Computed values

Compound & Symmetry & Case & Theory & Remark & Result & experimental value \\
\hline
Al5N2P2Sb & No. 160 & uniaxial strain ∥ [11-20]: +2.25% & DFT-PBEsol & - & volume 17.3 Å³ per atom & - \\
SrPtPdZn & No. 160 & - & DFT-PBEsol & - & volume 21.3 Å³ per atom & - \\
MgPtCuGa & No. 216 & - & DFT-HSE06 & without LO-TO splitting & highest zone-center phonon frequency 290 cm⁻¹ & - \\
BiCuO2 & No. 194 & - & DFT-PBEsol & - & formation energy -0.84 eV per atom & - \\
HfZrTa2Ge2 & No. 107 & - & DFT-r2SCAN & - & lattice constant a 3.864 Å; lattice constant c 14.81 Å; density 11.67 g/cm³; mean distance to the nearest neighbour 2.768 Å; shortest distance from Ge to its first shell of neighbours 2.775 Å; longest distance from Ge to its first shell of neighbours 2.802 Å & - \\
WSi3O8 & No. 71 & - & DFT-r2SCAN & - & lowest optical phonon at the zone centre (negative if imaginary) 217.3 cm⁻¹ & - \\
CaZn3 & No. 221 & - & MS1 & - & calculated band gap 0.00 eV & - \\
IrAl5 & No. 47 & +2.4% biaxial strain parallel to (010), zero out-of-plane strain & MS2 & - & density of states within about 0.2 eV of the Fermi level 0.365 states/eV per atom & - \\
VIrO4 & No. 65 & - & DFT-r2SCAN & - & density of states within about 0.2 eV of the Fermi level 0.507 states/eV per atom; spin polarisation near the Fermi level 38.24 %; largest spin moment on one atom 0.865 μB & - \\
CaAu & No. 63 & - & DFT-PBEsol & - & volume 24.5 Å³ per atom & - \\
Zr2SiP3 & P-4m2 & - & DFT-PBEsol & - & bulk modulus 139 GPa & - \\
LaRhP & No. 109 & uniaxial strain ∥ [110]: -2.4% & MACE-MPA-0 (machine-learned potential) & - & lowest optical phonon at the zone centre (negative if imaginary) 66.83 cm⁻¹ & - \\
Na2AuCuSe2 & No. 12 & - & DFT (LDA) & - & formation energy -0.50 eV per atom & - \\
BaSrAg2P2 & P-3m1 & - & DFT-r2SCAN & - & hole mass (harmonic mean over directions) 0.121 m_e & - \\
Ba2Cu2SSe2 & No. 12 & - & DFT-r2SCAN & doubtful & mean electronic relative permittivity 7.211; long-wavelength refractive index (mean over directions) 2.685 & - \\
Cs5AgI4 & No. 139 & - & DFT-PBEsol & - & hole mass (harmonic mean over directions) 0.845 m_e; shear modulus (Hill average) 4.17 GPa; Young's modulus (Hill average) 10.90 GPa; elastic constant C11 14.89 GPa; elastic constant C12 10.98 GPa & - \\
ScHf3N4 & No. 221 & - & DFT-PBEsol & - & resistivity at 300 K 10.1 μΩ cm & - \\
MnS2 & No. 205 & - & DFT-HSE06 & - & volume 14.2 Å³ per atom & - \\
WTaMoRu & No. 99 & - & MS0 & - & density of states within about 0.2 eV of the Fermi level 0.586 states/eV per atom; mean Fermi velocity 4.069 10⁵ m/s & - \\
SnO2 & Pmn21 & - & DFT-HSE06 & - & calculated band gap 2.48 eV & SnO2 (rutile, P42/mnm): band gap 3.8 eV (powder, UV-vis-NIR diffuse reflectance) \\
Ni3C & No. 167 & +1% equibiaxial strain in (10-10) & DFT-r2SCAN & - & lattice constant c 12.95 Å; density 8.082 g/cm³; mean distance to the nearest neighbour 1.868 Å; shortest distance from Ni to its first shell of neighbours 1.867 Å; longest distance from Ni to its first shell of neighbours 1.876 Å; strain normal to the (10-10) plane -1.156 % & unstrained Ni3C (rhombohedral, R-3c): a = 4.553, c = 12.92 Å (hexagonal axes); unstrained Ni3C (trigonal, R-3c): density 7.957 g/cm³ \\
Ca3Mg2Cu2As4 & P-3m1 & - & DFT-HSE06 & - & calculated smallest direct gap 1.464 eV; hole mass (harmonic mean over directions) 0.177 m_e & - \\
TaRh & P4/mmm & - & DFT-PBEsol & - & elastic Debye temperature 334.8 K & - \\
Ba2AlO3Cl & No. 129 & - & r2SCAN+D3(BJ) & - & hole mass (harmonic mean over directions) 1.544 m_e & - \\
ordered Hf0.5Zr1.5Cu & No. 99 & - & DFT-HSE06 & without LO-TO splitting & highest zone-center phonon frequency 205 cm⁻¹ & - \\
2H-MoTe2 & - & uniaxial strain ∥ [0001]: -1.5% & DFT-HSE06 & - & calculated band gap 1.11 eV & unstrained MoTe2 (2H, P63/mmc): band gap 1.0 eV \\
CaLa2SiO6 & R-3 & - & EV93 & - & calculated band gap 4.08 eV & - \\
MoO3 & P63 & -1.2% biaxial strain in the (10-10) plane & HLE16 & - & calculated band gap 2.16 eV & unstrained MoO3 (orthorhombic alpha-MoO3, Pnma): band gap 3.2 eV \\
Cu2SnGaP4 & I-4 & - & DFT-PBEsol & - & bulk modulus 87 GPa & - \\
Ba4Cu2AsP & No. 10 & - & PET-MAD-S 1.6 (machine-learned potential) & - & bulk modulus 24 GPa & - \\
FrNiH & No. 63 & - & DFT-HSE06 & - & bulk modulus 18 GPa & - \\
TaP & No. 109 & +1.6% equibiaxial strain in (001) & DFT (LDA) & - & volume 15.5 Å³ per atom & - \\